Calculated properties

HSE06 gives ZnMoO4 in P2/c (-4.5% biaxial strain in the (100) plane) a theoretical smallest direct gap of 3.893 eV, an energy difference ΔE with respect to the unstrained lattice of 35.20 meV per atom and a mean in-plane normal stress in the tension-positive convention of -11.90 GPa. As measured, unstrained ZnMoO4 (wolframite, P2/c) has a band gap of 3.22 eV. HSE12 gives rhombohedral Ge5 S1 Se3 Te1 in #160 a theoretical smallest direct gap of 0.647 eV. MS1 gives orthorhombic S1 Se1 Ti1 in #62 (keeping the ZrSSe lattice) a theoretical smallest direct gap of 1.053 eV. PBEsol+D3(BJ) predicts that tetragonal As1 Mg4 P2 Rb1 in #123 (uniaxial [100] strain of +2.4%) has a theoretical smallest direct gap of 1.236 eV. LC-ωPBE predicts that monoclinic Br3 Te1 in #8 has a theoretical smallest direct gap of 7.309 eV. LAK predicts that tetragonal copper bismuth sulfide CuBiS2 in #122 has a theoretical smallest direct gap of 0.908 eV. Experiment gives CuBiS2 (Pnma) a band gap of 1.65 eV. LDA predicts that orthorhombic KLi2Bi intermetallic in #59 has a theoretical smallest direct gap of 0.455 eV. HISS predicts that rhombohedral manganese metasilicate in #148 ((0001) plane strained biaxially by +1.6%, remaining dimensions unchanged) has a theoretical smallest direct gap of 6.562 eV, a maximum atom-resolved spin moment of 4.376 Bohr magnetons, an energy difference ΔE with respect to the unstrained lattice of 8.741 meV per atom and a mean in-plane normal stress in the tension-positive convention of 9.086 GPa. HSE06 gives rhombohedral sodium bismuth tantalum oxide NaBi2TaO6 in #146 ((10-10) plane strained biaxially by +3%, remaining dimensions unchanged) a theoretical smallest direct gap of 4.389 eV. DD-r²SCANH gives monoclinic sulfur dioxide in #4 (at 1.5 GPa) a theoretical smallest direct gap of 7.092 eV. SCAN gives trigonal Al1 B1 N1 P1 in #156 a theoretical smallest direct gap of 1.785 eV. HSE06 gives rhombohedral beryllium cadmium zinc sulfide BeCdZn2S4 in #160 ((0001) plane strained biaxially by +3%, remaining dimensions unchanged) a theoretical smallest direct gap of 2.840 eV. HSE06 predicts that orthorhombic Al3 As1 In1 P3 in #38 has a theoretical smallest direct gap of 1.818 eV. HSE06 gives tetragonal P4 Si1 Tl2 Zn1 in #121 a theoretical smallest direct gap of 1.246 eV. TASK gives orthorhombic gallium aluminum arsenide Ga2AlAs3 in #21 a theoretical smallest direct gap of 2.038 eV. SCAN+rVV10 predicts that rhombohedral strontium silver lead chloride SrAg2PbCl6 in #148 (at 3 GPa) has a theoretical smallest direct gap of 3.774 eV. GW (G₀W₀@PBE) gives BaNiF6 in R-3 a theoretical smallest direct gap of 4.474 eV. evGW@r²SCAN predicts that monoclinic scandium indium aluminum nitride Sc2InAlN4 in #6 (+1.5% isotropic strain within the (010) plane) has a theoretical smallest direct gap of 3.152 eV. HSE06 predicts that rhombohedral sodium lead tin chloride Na2PbSnCl6 in #146 (uniaxial [0001] strain of -1%) has a theoretical smallest direct gap of 4.384 eV. r2SCAN predicts that cubic Ir1 Sb1 Te1 in #198 has a theoretical smallest direct gap of 1.344 eV. r2SCAN predicts that monoclinic lead chloride in #11 (+0.5% isotropic strain within the (100) plane) has a theoretical smallest direct gap of 4.150 eV. Measurements on unstrained PbCl2 (orthorhombic, Pnma) find a band gap of 4.86 eV (5 K, from n=1 and n=2 excitons, assumed hydrogenic, exciton series). GW (G₀W₀@r²SCAN) predicts that RbK2NaI4 in P2/m has a theoretical smallest direct gap of 6.219 eV. r²SCAN-L gives cubic calcium palladium telluride CaPdTe in #216 a theoretical smallest direct gap of 0.365 eV. r²SCAN+D3(BJ) gives SrMg7O8 in P3m1 a theoretical smallest direct gap of 3.784 eV. HSE06 predicts that rhombohedral Mg2 S2 Se3 Zn3 in #160 has a theoretical smallest direct gap of 2.744 eV and a hole conductivity effective mass (directional harmonic mean) of 0.436 m_0. HSEsol gives InGa4AlSb6 in P3m1 (-1.5% uniaxial strain along [11-20]) a theoretical smallest direct gap of 0.347 eV. r2SCAN predicts that rhombohedral Al5 P3 Sb2 in #160 (keeping the Ga5P3Sb2 lattice) has a theoretical smallest direct gap of 0.908 eV. r2SCAN gives cubic barium calcium tungstate a theoretical smallest direct gap of 3.316 eV. In the lab, Ba2CaWO6 (I4/m) shows an optical gap of 3.6 eV (at room temperature, from the onset of optical absorption). r²SCANh predicts that Mg2CdZnSe4 in P-4m2 (-1% biaxial strain in the (110) plane) has a theoretical smallest direct gap of 2.767 eV. HSE06 predicts that orthorhombic aluminum tetraoxycarbide in #36 ((001) plane strained biaxially by +1%, remaining dimensions unchanged) has a theoretical smallest direct gap of 5.218 eV. PBE0+SOC gives CsGeO6I in P312 a theoretical smallest direct gap of 5.594 eV, a Hill shear modulus of 28.10 GPa, an E_VRH of 72.93 GPa, an elastic modulus C11 of 177.8 GPa, an elastic modulus C12 of 77.88 GPa and an elastic modulus C13 of 16.09 GPa. QSGW gives trigonal As2 Ca1 O6 in #162 a theoretical smallest direct gap of 7.911 eV.